At the LDA level, trigonal Bi4As2S3 in P-3m1 shows an energy of formation of -0.3 eV/atom.
At the TM level, tetragonal Au2AsPSe8 in P-4 (remark: doubtful: it relaxed to a cell whose proportions differ from the given one's by over 8%) shows a calculated smallest direct gap of 0.342 eV.
At the PBEsol level, LaNiGaSi in Cmcm shows a density of 6.681 g/cm³, a mean distance to the nearest neighbour of 2.556 Å, a lattice constant a of 4.152 Å, a lattice constant b of 16.94 Å, a lattice constant c of 4.176 Å and a mean distance from the Ni site to its 5 nearest neighbours of 2.366 Å.
As measured, unstrained Ca2B2SiO7 (P-421m) has a volume of 10.19 Å³/atom (diffraction). According to PBEsol, okayamalite (Ca2B2SiO7) (+2% uniaxial deformation along [100]) has a volume of 10 Å³/atom.
According to PBEsol, tetragonal ScPt5Pb2 in I4/mmm has a volume of 20 Å³/atom.
At the LDA level, monoclinic K2AgAuS2 in C2/m shows a mean electron mass of 0.39 m_e.
At the r²SCAN+D3(BJ) level, NbF4 in I4/mmm (+3% biaxial strain in the (001) plane) (remark: doubtful: the average over energy may be far from the value at the Fermi level itself, and can even change the other way) shows a density of states within about 0.2 eV of the Fermi level of 0.360 states/eV per atom.
According to SevenNet-l3i5 (machine-learned potential), tetragonal LiBSe2 in I-42d has a lowest optical phonon at the zone centre (negative if imaginary) of 77.64 cm⁻¹.
According to HSE06, rhombohedral Pb7Se6Te in R3m has a calculated smallest direct gap of 1.694 eV.
According to r2SCAN, monoclinic Lu2W2C3 in C2/m has a density of states within about 0.2 eV of the Fermi level of 0.283 states/eV per atom.
At the BLYP level, monoclinic Cs3RhF6 in C2/m (remark: doubtful: it includes the strain energy of another functional's geometry) shows an energy of formation of -2.5 eV/atom.
When Mo5Ge3 (I4/mcm) is measured, the band gap is 0 eV (metallic, no gap). At the r²SCAN+SOC level, tetragonal Mo5Ge3 in I4/mcm shows a calculated band gap of 0.0 eV.
At the r2SCAN level, orthorhombic KRhGeS4 in Imma shows an energy of formation of -0.5 eV/atom.
At the MACE-MPA-0 (machine-learned potential) level, rhombohedral EuNi4Sb2 in R-3m shows a volume of 18 Å³/atom.
According to HSE06, cubic Sc2GeTe4 in Fd-3m has an energy of formation of -1.0 eV/atom.
At the HSE06 level, tetragonal GeZrTi2O8 in P422 (in the unit cell of HfZrTi2O8) shows a calculated smallest direct gap of 1.653 eV.
At the r2SCAN level, Co4AgRu5 in P4/mmm (remark: doubtful) shows a volume of 13 Å³/atom.
At the v2-sregTM level, tetragonal W3MoCu2Co10 in P4/mmm shows a net moment of 0.3 μB/atom.
According to MS1, monoclinic Ag4SiGeS6 in Cm (P = 6 GPa) has a hole mass (harmonic mean over directions) of 0.799 m_e.
According to WC, rhombohedral AuAg6 in R-3m has a density of states within about 0.2 eV of the Fermi level of 0.283 states/eV per atom.
According to LDA, cubic RhAg7 in Fm-3m has a density of states within about 0.4 eV of the Fermi level of 0.461 states/eV per atom.
According to HSE06+D3(BJ), Cr2S3Se in P3m1 (-0.5% biaxial strain in the (0001) plane) has a calculated smallest direct gap of 0.887 eV.
According to PET-OMat-S (machine-learned potential), orthorhombic Zr3B4 in Immm has a volume of 12 Å³/atom.
At the PBEsol level, tetragonal FeIr6Cu in P4/mmm shows a density of states within about 0.2 eV of the Fermi level of 1.323 states/eV per atom, a spin polarisation near the Fermi level of 19.06 % and a largest spin moment on one atom of 2.410 μB.
At the r2SCAN level, trigonal Ca2Hg6S5Se3 in P3m1 shows a density of 6.082 g/cm³, a mean distance to the nearest neighbour of 2.626 Å, a lattice constant a of 4.334 Å, a lattice constant c of 28.21 Å and a mean distance from the Ca site to its 4 nearest neighbours of 2.718 Å.
At the MACE-MPA-0 (machine-learned potential) level, Au6InO8 in Fm-3m shows a volume of 17 Å³/atom.
At the r2SCAN level, orthorhombic Y4As3Bi in Cmmm shows a density of 6.222 g/cm³, a mean distance to the nearest neighbour of 2.935 Å, a lattice constant a of 8.438 Å, a lattice constant b of 11.90 Å, a lattice constant c of 4.194 Å and a mean distance from the As site to its 6 nearest neighbours of 2.949 Å.
In experiments on LaCuOSe (P4/nmm), the band gap is 2.8 eV (direct). According to PBEsol, tetragonal LaCuOSe (lanthanum copper oxyselenide) in P4/nmm has a calculated smallest direct gap of 1.415 eV.
At the PET-OMat-S (machine-learned potential) level, orthorhombic MgSn2HgSe4 in Imma (Imma atomic arrangement with 62% mixed pairs) shows an energy of formation of -0.5 eV/atom.
According to LDA, V3N in P-6m2 (on the lattice of Mn3N) has a density of states within about 0.2 eV of the Fermi level of 1.133 states/eV per atom and a mean Fermi velocity of 2.171 10⁵ m/s.
At the PET-MAD-S 1.6 (machine-learned potential) level, tetragonal MgZrN2 in I4_1/amd shows a volume of 11 Å³/atom.
According to PBEsol, cubic MnCo2Si in Fm-3m (in the unit cell of MnRh2Si) has a density of states within about 0.2 eV of the Fermi level of 0.395 states/eV per atom, a mean Fermi velocity of 4.300 10⁵ m/s, a spin polarisation near the Fermi level of 85.02 %, a shear modulus (Hill average) of 60.10 GPa, a Young's modulus (Hill average) of 146.7 GPa and an elastic constant C11 of 149.2 GPa.